Relaxed structures from a DFT study of interstitial Al in BP (F-43m)

They can include metastable forms, forms that only their symmetry keeps from distorting, and reference structures, such as a clean host or a free molecule. Many lattices were held, and may come from another functional.

A supercell with the defect (1 Al, 32 B and 32 P atoms, charge +2, net moment 1 μB), relaxed in r2SCAN:
65
Lattice="0 9.0641 0 -9.0641 0 0 0 0 9.0641" pbc="T T T"
B -2.294 2.287 0.023
B -4.524 4.541 0
B -0.021 4.56 0.023
B -6.777 6.77 0.023
B -2.274 6.79 0
B -4.504 9.043 0.023
B -6.748 2.316 0.052
B -0.05 9.015 0.052
P -3.399 1.133 1.149
P -1.14 3.406 1.142
P -7.931 5.665 1.149
P -3.399 5.665 1.138
P -5.658 7.924 1.142
P -5.633 3.431 1.167
P -1.165 7.899 1.167
P -7.931 1.133 1.254
B -2.274 0.002 2.277
B -4.524 2.264 2.277
B -0.021 2.287 2.296
B -6.8 4.541 2.277
B -2.27 4.536 2.272
B -9.062 6.79 2.277
B -4.528 6.794 2.272
B -6.777 9.043 2.296
P -5.651 1.133 3.401
P -1.147 1.133 3.401
P -7.931 3.413 3.401
P -3.399 3.402 3.401
P -5.662 5.665 3.401
P -1.136 5.665 3.401
P -7.931 7.917 3.401
P -3.399 7.928 3.401
B -4.524 0.002 4.526
B -6.777 2.287 4.507
B -2.275 2.264 4.526
B -9.062 4.541 4.526
B -4.528 4.536 4.53
B -6.8 6.79 4.526
B -2.27 6.794 4.53
B -0.021 9.043 4.507
P -7.931 1.133 5.548
P -1.165 3.431 5.635
P -5.633 7.899 5.635
P -3.399 1.133 5.653
P -5.658 3.406 5.661
P -7.931 5.665 5.653
P -3.399 5.665 5.664
P -1.14 7.924 5.661
B -4.504 2.287 6.779
B -0.05 2.316 6.751
B -2.274 4.541 6.802
B -6.777 4.56 6.779
B -4.524 6.79 6.802
B -0.021 6.77 6.779
B -6.748 9.015 6.751
B -2.294 9.043 6.779
Al -7.931 1.133 7.933
P -5.546 1.133 7.933
P -1.252 1.133 7.933
P -3.399 3.413 7.933
P -7.931 3.519 7.933
P -5.651 5.665 7.933
P -1.147 5.665 7.933
P -7.931 7.812 7.933
P -3.399 7.917 7.933

A supercell with the defect (1 Al, 108 B and 108 P atoms, charge +2, net moment 1 μB), relaxed in r2SCAN:
217
Lattice="0 13.5962 0 -13.5962 0 0 0 0 13.5962" pbc="T T T"
B -4.536 0 0
B -6.793 2.267 0.002
B -2.301 2.296 0.019
B -9.054 4.542 -0.001
B -4.54 4.542 0.003
B -0.027 4.572 0.027
B -11.329 6.803 0.002
B -6.796 6.801 0
B -2.274 6.805 0.003
B -9.054 9.056 0.003
B -4.533 9.063 -0.001
B 0 9.06 0
B -11.301 11.295 0.019
B -6.791 11.322 0.002
B -9.024 13.57 0.027
B -0.042 13.555 0.041
B -11.276 2.32 0.057
P -7.912 1.135 1.147
P -3.414 1.132 1.142
P -5.666 3.403 1.137
P -1.144 3.412 1.144
P -12.461 5.684 1.147
P -7.925 5.672 1.138
P -3.404 5.67 1.135
P -10.193 7.93 1.137
P -5.665 7.931 1.135
P -1.136 7.932 1.136
P -12.464 10.182 1.142
P -7.926 10.192 1.135
P -3.404 10.192 1.135
P -10.184 12.453 1.144
P -5.664 12.46 1.136
P -10.161 3.435 1.18
P -1.161 12.435 1.161
P -12.453 1.144 1.266
B -2.274 0.009 2.274
B -9.049 2.262 2.281
B -4.537 2.271 2.272
B -0.019 2.296 2.301
B -11.335 4.548 2.281
B -6.796 4.534 2.269
B -2.274 4.542 2.274
B -9.062 6.8 2.269
B -4.533 6.801 2.268
B -0.003 6.805 2.274
B -11.325 9.059 2.272
B -6.796 9.063 2.268
B -2.267 9.065 2.267
B -13.587 11.322 2.274
B -9.054 11.323 2.274
B -4.532 11.329 2.267
B -11.301 13.577 2.301
B -6.791 13.594 2.274
P -10.183 1.135 3.417
P -5.665 1.133 3.405
P -1.142 1.132 3.414
P -12.461 3.414 3.417
P -7.923 3.403 3.407
P -3.403 3.402 3.403
P -10.194 5.673 3.407
P -5.665 5.667 3.401
P -1.135 5.67 3.404
P -12.463 7.932 3.405
P -7.929 7.931 3.401
P -3.401 7.932 3.401
P -10.194 10.193 3.403
P -5.664 10.195 3.401
P -1.135 10.192 3.404
P -12.464 12.454 3.414
P -7.926 12.461 3.404
P -3.404 12.461 3.404
B -4.533 0.001 4.533
B 0 0 4.536
B -11.328 2.268 4.537
B -6.795 2.267 4.536
B -2.272 2.271 4.537
B -9.062 4.534 4.535
B -4.534 4.535 4.534
B -0.003 4.542 4.54
B -11.329 6.801 4.536
B -6.797 6.799 4.533
B -2.268 6.801 4.533
B -9.061 9.062 4.534
B -4.532 9.064 4.532
B 0.001 9.063 4.533
B -11.325 11.324 4.537
B -6.796 11.328 4.533
B -2.267 11.329 4.531
B -9.054 13.593 4.54
P -12.463 1.133 5.666
P -7.926 1.132 5.667
P -3.405 1.133 5.664
P -10.195 3.402 5.667
P -5.666 3.401 5.666
P -1.137 3.403 5.666
P -12.464 5.671 5.667
P -7.93 5.667 5.666
P -3.401 5.667 5.665
P -10.196 7.93 5.666
P -5.665 7.931 5.665
P -1.135 7.931 5.665
P -12.463 10.192 5.664
P -7.929 10.195 5.665
P -3.401 10.195 5.664
P -10.193 12.459 5.666
P -5.665 12.461 5.665
P -1.136 12.46 5.664
B -6.796 0 6.796
B -9.058 2.269 6.794
B -4.536 2.267 6.795
B -0.002 2.267 6.793
B -11.327 4.538 6.794
B -6.797 4.534 6.797
B -2.269 4.534 6.796
B -9.062 6.799 6.797
B -4.533 6.799 6.797
B 0 6.801 6.796
B -11.329 9.06 6.795
B -6.797 9.063 6.797
B -2.268 9.063 6.796
B -9.062 11.328 6.796
B -4.533 11.328 6.796
B -0.003 11.322 6.791
B -11.329 13.595 6.793
B -2.274 13.594 6.791
P -10.189 1.128 7.917
P -5.667 1.132 7.926
P -1.147 1.135 7.912
P -12.468 3.407 7.917
P -7.929 3.4 7.929
P -3.408 3.403 7.923
P -10.196 5.667 7.929
P -5.666 5.667 7.93
P -1.138 5.672 7.925
P -12.464 7.929 7.926
P -7.93 7.93 7.93
P -3.401 7.931 7.929
P -10.194 10.189 7.923
P -5.665 10.195 7.929
P -1.135 10.192 7.926
P -12.461 12.449 7.912
P -7.925 12.458 7.925
P -3.404 12.461 7.926
B -11.309 2.287 9.035
B -2.281 2.262 9.049
B -11.335 11.315 9.049
B -0.027 13.57 9.024
B -9.054 0.001 9.054
B -6.794 2.269 9.058
B -9.06 4.537 9.059
B -4.535 4.534 9.062
B 0.001 4.542 9.054
B -11.327 6.802 9.058
B -6.797 6.799 9.062
B -2.269 6.8 9.062
B -9.062 9.062 9.062
B -4.534 9.062 9.061
B -0.003 9.056 9.054
B -6.796 11.328 9.062
B -2.274 11.323 9.054
B -4.54 13.593 9.054
P -12.468 1.128 10.083
P -7.917 1.128 10.189
P -3.417 1.135 10.183
P -10.193 3.403 10.193
P -5.667 3.402 10.195
P -1.18 3.435 10.161
P -12.468 5.679 10.189
P -7.929 5.667 10.196
P -3.408 5.673 10.193
P -10.195 7.929 10.195
P -5.666 7.93 10.196
P -1.137 7.93 10.193
P -12.461 10.179 10.183
P -7.923 10.189 10.193
P -3.403 10.193 10.194
P -10.161 12.416 10.161
P -5.666 12.459 10.193
P -1.144 12.453 10.184
B -9.036 2.287 11.309
B -4.537 2.268 11.328
B -0.057 2.32 11.276
B -6.794 4.538 11.327
B -2.281 4.548 11.335
B -11.309 4.561 11.309
B -9.058 6.802 11.327
B -4.536 6.801 11.329
B -0.002 6.803 11.329
B -11.328 9.059 11.328
B -6.795 9.06 11.329
B -2.272 9.059 11.325
B -9.049 11.315 11.335
B -4.537 11.324 11.325
B -0.019 11.295 11.301
B -11.276 13.539 11.276
B -6.793 13.595 11.329
B -2.301 13.577 11.301
Al -12.463 1.134 12.463
P -10.083 1.128 12.468
P -5.666 1.133 12.463
P -1.267 1.144 12.453
P -7.917 3.407 12.468
P -3.417 3.414 12.461
P -12.468 3.513 12.468
P -10.189 5.679 12.468
P -5.667 5.671 12.464
P -1.147 5.684 12.461
P -12.463 7.93 12.463
P -7.926 7.929 12.464
P -3.405 7.932 12.463
P -10.183 10.179 12.461
P -5.665 10.192 12.463
P -1.142 10.182 12.464
P -12.453 12.33 12.453
P -7.912 12.449 12.461
P -3.414 12.454 12.464
B -2.274 11.322 13.587

A supercell with the defect (1 Al, 32 B and 32 P atoms, charge +2, net moment 1 μB), relaxed in HSE06 with r2SCAN's correction to the forces for the k-mesh:
65
Lattice="0 9.0329 0 -9.0329 0 0 0 0 9.0329" pbc="T T T"
B -6.723 2.31 0.048
B -2.284 2.282 0.02
B -0.021 4.547 0.021
B -6.751 6.749 0.02
B -4.486 9.012 0.021
B -0.048 8.985 0.048
P -3.388 1.128 1.145
P -1.137 3.393 1.137
P -7.905 5.645 1.145
P -3.388 5.645 1.133
P -5.64 7.896 1.137
P -7.905 1.128 1.25
P -5.614 3.419 1.164
P -1.163 7.87 1.163
B -2.265 0.004 2.265
B -4.507 2.258 2.265
B -0.02 2.282 2.284
B -6.776 4.527 2.265
B -2.261 4.522 2.261
B -9.029 6.768 2.265
B -4.511 6.772 2.261
B -6.751 9.013 2.284
P -5.633 1.128 3.389
P -1.145 1.128 3.388
P -7.905 3.401 3.389
P -3.389 3.39 3.389
P -5.644 5.644 3.389
P -1.133 5.645 3.388
P -7.905 7.888 3.388
P -3.388 7.9 3.388
B -4.507 0.003 4.506
B -6.752 2.281 4.487
B -2.266 2.258 4.506
B -9.03 4.527 4.506
B -4.512 4.521 4.512
B -6.776 6.768 4.506
B -2.261 6.772 4.511
B -0.021 9.012 4.486
P -7.906 1.127 5.526
P -3.389 1.128 5.632
P -5.641 3.392 5.641
P -1.164 3.419 5.613
P -7.905 5.644 5.632
P -3.389 5.644 5.643
P -5.614 7.869 5.613
P -1.137 7.896 5.639
B -0.049 2.31 6.723
B -6.723 8.984 6.723
B -4.487 2.281 6.752
B -6.752 4.546 6.752
B -2.265 4.527 6.775
B -0.02 6.749 6.751
B -4.507 6.768 6.775
B -2.284 9.013 6.751
Al -7.903 1.13 7.902
P -5.526 1.127 7.906
P -1.25 1.128 7.905
P -3.389 3.401 7.905
P -7.906 3.507 7.906
P -5.633 5.644 7.905
P -1.145 5.645 7.905
P -7.905 7.783 7.905
P -3.388 7.888 7.905
B -4.507 4.527 9.03
B -2.265 6.768 9.029

A supercell with the defect (1 Al, 32 B and 32 P atoms, charge +2, net moment 1 μB), relaxed in PBEsol with r2SCAN's correction to the forces for the k-mesh:
65
Lattice="0 9.0421 0 -9.0421 0 0 0 0 9.0421" pbc="T T T"
B -6.73 2.313 0.048
B -2.288 2.284 0.021
B -0.021 4.551 0.021
B -6.759 6.755 0.021
B -4.492 9.021 0.021
B -0.051 8.991 0.051
P -3.392 1.129 1.146
P -1.139 3.396 1.139
P -7.913 5.65 1.146
P -3.392 5.65 1.135
P -5.646 7.904 1.138
P -5.618 3.424 1.164
P -1.167 7.875 1.167
P -7.914 1.128 1.254
B -2.268 0.003 2.268
B -4.511 2.26 2.267
B -0.021 2.283 2.287
B -6.782 4.532 2.267
B -2.263 4.527 2.263
B -9.039 6.774 2.268
B -4.516 6.779 2.263
B -6.759 9.022 2.287
P -5.638 1.13 3.391
P -1.146 1.129 3.392
P -7.913 3.404 3.391
P -3.392 3.393 3.392
P -5.649 5.65 3.392
P -1.135 5.65 3.392
P -7.913 7.896 3.392
P -3.392 7.907 3.392
B -4.511 0.004 4.51
B -6.758 2.285 4.49
B -2.268 2.26 4.511
B -9.038 4.532 4.51
B -4.516 4.527 4.515
B -6.782 6.775 4.511
B -2.263 6.779 4.516
B -0.021 9.021 4.491
P -7.913 1.13 5.526
P -3.392 1.129 5.638
P -5.645 3.397 5.645
P -1.165 3.424 5.618
P -7.913 5.651 5.638
P -3.392 5.65 5.649
P -5.618 7.878 5.618
P -1.139 7.904 5.646
B -0.049 2.313 6.729
B -6.729 8.994 6.729
B -4.49 2.285 6.758
B -2.268 4.532 6.782
B -6.758 4.552 6.758
B -4.511 6.775 6.782
B -0.021 6.755 6.759
B -2.288 9.022 6.759
Al -7.911 1.131 7.911
P -5.527 1.13 7.913
P -1.254 1.128 7.914
P -3.392 3.404 7.913
P -7.913 3.516 7.913
P -1.146 5.65 7.913
P -5.638 5.651 7.913
P -7.915 7.788 7.915
P -3.392 7.896 7.913
B -4.511 4.532 9.038
B -2.268 6.774 9.039
